Simulation summary

1. Ag3CuBr8 (R-3m), at 4 GPa: LDA mean density of states in a window of roughly ±0.4 eV centred on E_F 0.713 states/eV per atom
2. Ir3UB2 (P6/mmm), ε_[0001] = +1.5%, uniaxial: PET-OMat-S (machine-learned potential) atomic volume 13.7 A^3/atom [experiment: unstrained Ir3UB2 (P6/mmm): volume 13.24 Å³/atom (diffraction)]
3. AuAlTiSe4 (I-4): HSE calculated direct gap E_g,dir 2.078 eV, median photon energy hν for optical transitions 4.464 eV
4. C4H5NO4Se (P-1): MACE-MPA-0+D3(BJ) (machine-learned potential) atomic volume 11.3 A^3/atom
5. TiCr2CoSe6 (R3): PET-OMat-S (machine-learned potential) second-order elastic constant C44 55.21 GPa, Poisson's ratio (Hill) 0.277, polycrystalline P-wave velocity 4.543 km s⁻¹, transverse wave speed c_T in a polycrystalline solid 2.522 km s⁻¹, Debye temperature derived from elastic moduli 311.0 K
6. PtCu2Al3 (P4/mmm): optB88-vdW (remark: doubtful: it includes the strain energy of another functional's geometry) formation enthalpy -0.43 eV per atom
7. Pt2FeB (Pnma): PBEsol+DMFT maximum dynamically screened moment of a d shell in the paramagnetic state 2.346 μB, maximum equal-time d-shell moment 2.627 μB
8. Al5GaInAs7 (R3m): LDA electron effective mass 0.07 m₀
9. CrV4Te4 (I4/m): GGA-PBEsol atomic volume 19.4 A^3/atom
10. In2Au3Ag3 (C2): GGA-PBEsol atomic volume 17.8 A^3/atom
11. Sn4Cu2Ni (R-3m), (0001)-plane biaxial strain: -4.5%: r²SCAN out-of-plane strain normal to (0001) 5.001 %
12. Ni2Pd2GeSi (P4/mmm): TASK mean density of states in a window of roughly ±0.4 eV centred on E_F 0.446 states/eV per atom